Simulation summary

HfP₂Zn (space group R3m), at 4 GPa / PBE / volume 21.7 Å³/atom
In5AlN6 (space group P31m) / PET-OMAD-S (machine-learned potential) / volume 14.5 Å³/atom
HfSi₄TaTi₂ (space group Pmmm), -1% biaxial strain in the (001) plane / PBEsol / volume 15.0 Å³/atom
AuBr₂Cu (space group R3m), at 1.5 GPa / PBE / volume 25.4 Å³/atom
MoNbO₈V₂ (space group Cmmm) / SevenNet-0 (machine-learned potential) / volume 11.4 Å³/atom
Sn2Pb3Si3 (space group Pm) / r2SCAN (remark: doubtful: it relaxed to a cell whose proportions differ from the given one's by over 8%) / volume 30.8 Å³/atom
ordered WS₁.₅Se₀.₅ (space group P3m1), -2.4% biaxial strain in the (0001) plane / GFN1-xTB (tight binding) / volume 16.7 Å³/atom
In2GaAlO6 (space group Cm) / PBEsol / volume 11.6 Å³/atom
NaFeF3 (space group Cmcm), +1% biaxial strain in the (010) plane / MACE-MPA-0 (machine-learned potential) / volume 12.9 Å³/atom; vs measured: unstrained NaFeF3 (Cmcm): volume 11.95 Å³/atom (300 K, diffraction)
Cr₃LiO₈ (space group Pnnm) / PBEsol (remark: not the ground state) / volume 11.5 Å³/atom
HfN₂V (space group P-6m2), +1.2% biaxial strain in the (0001) plane / LDA / volume 9.8 Å³/atom
CoGe₃Pt (space group Pnma) / PBE / volume 16.1 Å³/atom
PdSSe (space group Pca2₁) / PBEsol / volume 19.8 Å³/atom
O₃SeZr₂ (space group Pmm2) / SevenNet-0+D3(BJ) (machine-learned potential) / volume 17.5 Å³/atom
wurtzite zinc selenide, +1.5% biaxial strain in the (0001) plane / rSCAN / volume 23.1 Å³/atom; vs measured: unstrained ZnSe (P63mc): volume 22.39 Å³/atom (diffraction)
Si₄TaTi₂Zr (space group Pm) / PBEsol / volume 15.4 Å³/atom
Al₂O₃ (alumina) (space group R-3) / PBEsol / volume 9.0 Å³/atom; vs measured: Al2O3 (R-3c): volume 8.50 Å³/atom (diffraction)
PbTiO3 (space group I4/mcm), at 4 GPa / PBE / volume 12.2 Å³/atom; vs measured: PbTiO3 (P4mm) at ambient pressure: volume 12.68 Å³/atom (298 K, diffraction)
ordered Hf₀.₅Ti₀.₅O₂ (space group I-4m2), +0.5% biaxial strain in the (110) plane / RPBE / volume 13.3 Å³/atom
CoMnO₆Sn₂ (space group R3), -3% biaxial strain in the (0001) plane / CHGNet 0.3.0 (machine-learned potential) (remark: not the ground state) / volume 11.7 Å³/atom
ordered CuIn₀.₅Ga₀.₅O₂ (space group C2/m) / r2SCAN / volume 12.3 Å³/atom
Cr2AlNbS6 (space group R3) / PET-OMat-S (machine-learned potential) / volume 17.9 Å³/atom
Al₂As₂InSb (space group Imm2), -1% uniaxial strain along [001] / MACE-MPA-0 (machine-learned potential) / volume 27.1 Å³/atom
N₂ScY (space group P4/mmm) / PET-OMat-S (machine-learned potential) / volume 13.2 Å³/atom
Sr (space group Fm-3m) / SevenNet-l3i5 (machine-learned potential) / volume 54.8 Å³/atom; vs measured: volume 56.32 Å³/atom (diffraction)
Ir₇Pt (space group Cmmm), +2.4% biaxial strain in the (010) plane / GFN1-xTB (tight binding) / volume 16.0 Å³/atom
YNbO4 (space group P-4m2) / SevenNet-0 (machine-learned potential) / volume 11.7 Å³/atom; vs measured: YNbO4 (C2/c): volume 12.36 Å³/atom (diffraction)
AsCd₂Cl (space group P3m1), -2% uniaxial strain along [0001] / PBEsol / volume 28.4 Å³/atom
ordered HgS₀.₇₅Te₀.₂₅ (space group Cm), at 4 GPa / CHGNet 0.3.0 (machine-learned potential) (remark: doubtful: it relaxed to a cell whose proportions differ from the given one's by over 8%) / volume 26.0 Å³/atom
Au₂Cu₂InSn (space group I4mm) / PBE / volume 18.7 Å³/atom
Bi₄Ni₃ (space group C2/m), +3% biaxial strain in the (001) plane / SevenNet-l3i5 (machine-learned potential) / volume 21.6 Å³/atom
L10 MnPd / PET-OMat-S (machine-learned potential) (remark: not the ground state) / volume 15.2 Å³/atom; vs measured: volume 14.84 Å³/atom (diffraction)